Simulation summary

formula & space group & system & theory & volume [Å³/atom] & expt. \\
\hline
CaZnSi2O6 clinopyroxene & - & - & PBEsol & 11.1 & volume = 11.18 Å³/atom (diffraction) \\
PbHg2Zn2S5 & Imm2 & - & PBEsol & 24.1 & - \\
ordered Sn0.25Si0.75O2 & C2/m, #12 & Cm order & r²SCAN & 8.8 & - \\
In2Ga3AlN6 & Cm & - & MACE-MPA-0 (machine-learned potential) & 12.8 & - \\
AsMn2SbO6 & R3m, #160 & - & PBE & 13.2 & - \\
Mg2SnS3 & P-3m1 & - & PBEsol & 19.7 & - \\
Ta3NbSi4C8 & I-4m2 & - & PET-OMAD-S (machine-learned potential) & 12.2 & - \\
cubic perovskite SrZrO3 & - & - & PBE & 14.5 & SrZrO3 (Pnma): volume = 13.79 Å³/atom (diffraction) \\
LiC & Immm & +3% biaxial strain in the (001) plane & PBE+D3(BJ) & 11.9 & unstrained LiC (Immm): volume = 11.99 Å³/atom (diffraction) \\
Mn3S4 & Fd-3m, #227 & - & PBE & 17.7 & - \\
Ge3PbC4 & P3m1, #156 & - & PBE+D3(BJ) & 16.1 & - \\
HfGe2SiO8 & P3 & +2.4% biaxial strain in the (0001) plane & CHGNet 0.3.0 (machine-learned potential) & 20.1 & - \\
double perovskite Ca2FeMoO6 & - & - & PBE+U & 12.1 & volume = 11.52 Å³/atom (diffraction) \\
K2PbClF6 & Fm-3m, #225 & at 1 GPa & PBEsol & 20.0 & - \\
BaCaHfZrO6 & Pmmm, #47 & at 6 GPa & PBEsol & 13.6 & - \\
Se & Pbam, #55 & - & PBE+D3(BJ) & 21.9 & Se (P21/c): volume = 30.13 Å³/atom (diffraction) \\
ZnSnN2 & R3m & - & LDA & 13.2 & - \\
PtNiGeSi & Pm, #6 & - & LDA & 13.7 & - \\
InY2AlN4 & P3m1, #156 & -0.5% biaxial strain in the (0001) plane & PBEsol & 15.3 & - \\
NbV3In2B & Fd-3m, #227 & - & PBE & 15.8 & - \\
Cu2NiAg & F-43m, #216 & at 10 GPa & PET-OMat-S (machine-learned potential) & 12.3 & - \\
wurtzite MgO & P63mc & -2.4% uniaxial strain along [1-100] & PBEsol & 11.8 & unstrained MgO (Fm-3m): volume = 9.35 Å³/atom (300 K, diffraction) \\
L12 Pt3Al & - & - & PBE & 15.1 & - \\
CoNiZnSn & P4mm, #99 & -1.2% biaxial strain in the (001) plane & PET-OMat-S (machine-learned potential) & 13.8 & - \\